First-principles data

Calculations on ScRh3B [Pm-3m] with r2SCAN meta-GGA yield a magnetization M of 0.00 μB/atom.

Calculations on Ba2Cr2N5 [C2/c] with the learned potential PET-OMATPES (at r2SCAN's structures) yield a MLIP formation energy of -1.054 eV atom⁻¹, a ML-potential energy difference with respect to the mixture or the alternative candidate of -48 meV atom⁻¹ and a MLIP pressure at the DFT cell of 0.4 GPa.

With DFT (PBE), we obtain for tetragonal SrRh₂Zn₂ [I4/mmm, No. 139] a magnetization M of 0.00 μB/atom.

With r2SCAN+U, we obtain for MgFeVO4 [Imma] a calculated energy gap of 0.95 eV.

Calculations on tetragonal Ba₂Ti₂Fe₂As₄O [I4/mmm, No. 139] with r2SCAN meta-GGA yield a site magnetic moment (max.) of 2.89 μ_B, a magnetisation μ0M of 0.00 T, an abs((N_↑ − N_↓)/(N_↑ + N_↓)) at EF of 0.0 % and an energy of the lowest non-ferromagnetic order relative to the ferromagnetic state of -256 meV per magnetic atom.

Calculations on CuNi3O4 [Pm-3m] with HSE06 hybrid DFT yield a calculated energy gap of 1.65 eV.

Calculations on triclinic CoVO₃ [P1̄, No. 2] with r2SCAN linear response yield a magnon bandwidth from linear-response theory of 160 meV, a paramagnetic Curie temperature θp from linear-response theory of 19 K, a magnon velocity from linear response of 12.0 km/s and a mean-field Néel temperature T_N from linear-response theory of 272 K. Measurements on CoVO3 (P-1) find a Curie-Weiss temperature of -22 K (triclinic distorted ilmenite, dc susceptibility).

With r2SCAN meta-GGA, we obtain for PaMnSi2 [P21/m] an E_form of -0.51 eV atom⁻¹.

Calculations on cubic AgTaO₃ [F4̄3m, No. 216] with r2SCAN meta-GGA yield a calculated energy gap of 0.99 eV.

Calculations on L21 ScPd₂Al with r2SCAN meta-GGA yield an E_form of -0.96 eV atom⁻¹.

With r2SCAN+U, we obtain for LiMn2O4 [Imma] an E_form of -2.07 eV atom⁻¹. Measurements on LiMn2O4 (Fd-3m) find a formation enthalpy of -1381 kJ/mol (298 K).

With r2SCAN meta-GGA, we obtain for hexagonal TaSi₂ an E_form of -0.46 eV atom⁻¹. Experimentally, it has a formation enthalpy of -119.2 kJ/mol (hexagonal).

With G₀W₀@HSE06, we obtain for cubic Rb₂Ge₂O₃ [I2₁3, No. 199] a minimum direct energy gap Eg from HSE06-based G₀W₀ of 3.79 eV and a G0W0 offset of the lowest direct gap above the band gap (HSE06 starting point) of 0.04 eV.

Calculations on triclinic Mn₇Al₂O₁₀ [P1, No. 1] with r2SCAN+U yield a magnetization M of 0.00 μB/atom.

With PBE0, we obtain for La2O2(SO4) [C2/c] a calculated minimum direct energy gap of 7.77 eV, a mass per unit volume of 5.45 g/cm^3 and a formation energy ΔEcp relative to the most competing phases of -101 meV atom⁻¹. Experimentally, it has a band gap of 5.3 eV (monoclinic) and a density of 5.58 g/cm³ (X-ray density).

Calculations on orthorhombic K₃FeO₄ [Fmm2, No. 42] with r2SCAN meta-GGA yield an average volume per atom of 17.1 Å3/atom. Experiment gives K3FeO4 (Pnma) a volume of 17.15 Å³/atom (diffraction).

With r2SCAN+rVV10, Reuss's bound at 300 K, we obtain for NaSnN [P63mc] a r2SCAN Reuss-averaged bulk modulus at 300 K of 55 GPa.

With DFT (PBE), we obtain for trigonal Eu₂NBr₂ [P3̄m1, No. 164] a magnetization M of 2.60 μB/atom.

With r2SCAN+U, we obtain for Sr2MnTeO6 [P21/c] a mass per unit volume of 5.78 g/cm^3.

Calculations on CaPtZn [F-43m] with r2SCAN meta-GGA yield a magnetization M of 0.00 μB/atom.

With r2SCAN+rVV10, we obtain for orthorhombic NaAgCrO₄ [Cmcm, No. 63] a bulk modulus B0 of 61 GPa.

Calculations on trigonal MnSiTeO₆ [P3̄1c, No. 163] with r2SCAN+U+rVV10 yield a mass per unit volume of 5.30 g/cm^3 and a formation energy ΔEcp relative to the most competing phases of 42 meV atom⁻¹.

Calculations on tetragonal LaCoNiSi₂ [I4̄m2, No. 119] with r2SCAN meta-GGA yield an E_form of -0.73 eV atom⁻¹.

Calculations on MnFeCo4Si2 [P4/mmm] with DFT (PBE) yield a magnetization M of 1.36 μB/atom. As measured, Co2Fe0.5Mn0.5Si (alloy, Heusler, Fm-3m) has a saturation moment per atom of 1.38 μB (epitaxial film, low temperature, SQUID magnetometry).

With r2SCAN+rVV10, we obtain for monoclinic Cs₂CeCl₄F₂ [C2/m, No. 12] an average volume per atom of 28.9 Å3/atom.

Calculations on orthorhombic CaFeVO₅ [Pbam, No. 55] with r2SCAN meta-GGA yield an average volume per atom of 11.5 Å3/atom.

Calculations on monoclinic Ag₂Mn₃O₈ [C2, No. 5] with r2SCAN+U yield an average volume per atom of 11.4 Å3/atom.

With r2SCAN+rVV10, we obtain for trigonal Ne₂Tl₂Ca₇O₈ [P3̄m1, No. 164] a magnetization M of 0.00 μB/atom.

Calculations on hexagonal Y₂Fe₈Co₉ [P6/mmm, No. 191] with r2SCAN meta-GGA yield an E_form of -0.06 eV atom⁻¹.

Calculations on tetragonal CaCo₂As₂ [I4/mmm, No. 139] with r2SCAN meta-GGA yield a bulk modulus B0 of 92 GPa.

With DD-RSH-CAM with spin-orbit coupling, we obtain for Cs5I4Br [R-3m] a calculated energy gap of 6.21 eV.

Calculations on rhombohedral LaEu₂Pt₇B₂ [R3̄m, No. 166] with r2SCAN meta-GGA yield a bulk modulus B0 of 155 GPa.